Computed values

1. Au2Br5ClCs2 in Fmm2, -3% biaxial strain in the (001) plane: PET-OMat-S (machine-learned potential) strain-induced change in total energy 5.373 meV/atom, average of the two in-plane principal stresses (tension taken as positive) -0.864 GPa
2. MgO2Zn in P3m1, -1% uniaxial strain along [0001]: PET-OMat-S+D3(BJ) (machine-learned potential) volume 12.0 A^3/atom
3. tetragonal zirconium trialuminide, at 7.5 GPa: r²SCAN volume 16.2 A^3/atom [experiment: ZrAl3 (I4/mmm) at ambient pressure: volume = 17.34 Å³/atom (diffraction)]
4. Br2ClCsPb in P4/mmm, -4.5% uniaxial strain along [100]: PBE+D3(BJ) orientationally averaged effective hole mass (harmonic average) 0.135 m0, strain-induced change in total energy 15.96 meV/atom, uniaxial stress σ (positive in tension) -3.058 GPa
5. PdCuNiSn in Pmm2: GGA-PBEsol ΔE_f -0.24 eV/atom
6. FeB-type TiSi in Pnma, +3% biaxial strain in the (001) plane: GGA-PBEsol volume 15.2 A^3/atom
7. Al2LaO6Y in Imm2: GGA-PBE calculated E_g 4.20 eV
8. NbO8Ta2W in C2/m, Immm order: GGA-PBE electronic DOS in a window of about ±0.4 eV centered on the Fermi energy 0.453 states/eV per atom, energy per atom referenced to the C2/m atomic arrangement -0.134 meV/atom
9. GeRu in Pm-3m: r²SCAN shear modulus (VRH average) 79.24 GPa, VRH Young's modulus 214.2 GPa, elastic stiffness c11 446.6 GPa, elastic stiffness c12 137.1 GPa, elastic stiffness c44 48.87 GPa, Poisson's ratio (Voigt–Reuss–Hill average) 0.351
10. BiGaO4 in P3_121: GGA-PBE (remark: doubtful) orientationally averaged effective hole mass (harmonic average) 5.138 m0
11. MoO4W in P-6m2, +0.5% uniaxial strain along [1-100]: PBE+D3(BJ) lattice parameter a 2.826 Å, lattice parameter c 9.997 Å, density 8.284 g/cm³, mean nearest-neighbor separation 2.038 Å, minimum first-shell distance around O 2.033 Å, maximum distance from O to its first-shell neighbors 2.048 Å
12. NbRu3TaTi in Amm2, -1.2% biaxial strain in the (010) plane: PET-OMAD-S (machine-learned potential) volume 14.9 A^3/atom
13. titanium(III) nitride, +1.6% uniaxial strain along [111]: LDA volume 9.2 A^3/atom [experiment: unstrained TiN (Fm-3m): volume = 9.49 Å³/atom (diffraction)]
14. TaTiSe2Te2 in P3m1: rev-vdW-DF2 electronic DOS in a window of about ±0.2 eV centered on the Fermi energy 0.681 states/eV per atom
15. gallium monoarsenide, +2% uniaxial strain along [111], other dimensions held: MACE-MPA-0 (machine-learned potential) strain-induced change in total energy 3.557 meV/atom, uniaxial stress σ (positive in tension) 2.357 GPa
16. AgB2C2Cu in P-3m1: LDA electronic DOS in a window of about ±0.2 eV centered on the Fermi energy 0.174 states/eV per atom
17. perovskite KMgF3 in Pm-3m, +1.5% uniaxial strain along [110]: GGA-PBEsol (remark: without LO-TO splitting) highest optical phonon frequency at Γ 478 cm-1 [experiment: unstrained KMgF3 (Pm-3m): highest zone-centre phonon = 456.7 cm⁻¹ (single crystal, infrared reflectivity at room temperature)]
18. AlAsBN in R3m: PBE+SOC (remark: doubtful: the gap is so narrow that the bands may be inverted) m_e* 0.35 m0
19. Pt10Sn3Zn3 in Amm2, +2.4% biaxial strain in the (100) plane, other dimensions held: GGA-PBEsol mean nearest-neighbor separation 2.709 Å, minimum first-shell distance around Zn 2.641 Å, maximum distance from Zn to its first-shell neighbors 3.137 Å
20. O4SiSn in Cmmm, Pm order with 67% unlike pairs: SevenNet-l3i5 (machine-learned potential) volume 10.1 A^3/atom
21. Au3Ge4In in P-3m1: LAK (remark: doubtful: it includes the strain energy of another functional's geometry) ΔE_f 0.25 eV/atom
22. L12 Pt3In in Pm-3m: LDA Poisson's ratio (Voigt–Reuss–Hill average) 0.354, aggregate compressional wave velocity V_P 4.351 km/s, speed of sound (shear waves, polycrystal) 2.067 km/s, Debye temperature derived from elastic moduli 276.6 K [experiment: Debye temperature = 272 K (Cu3Au type, calorimetric, extrapolated to 0 K)]
23. Ge2SbScSe5 in P3m1, +3% uniaxial strain along [1-100], other dimensions held: LDA calculated lowest direct band-gap energy E_dir 0.612 eV
24. As2Ba2LiNa in P-62m, +1.5% biaxial strain in the (10-10) plane: CHGNet 0.3.0 (machine-learned potential) volume 29.4 A^3/atom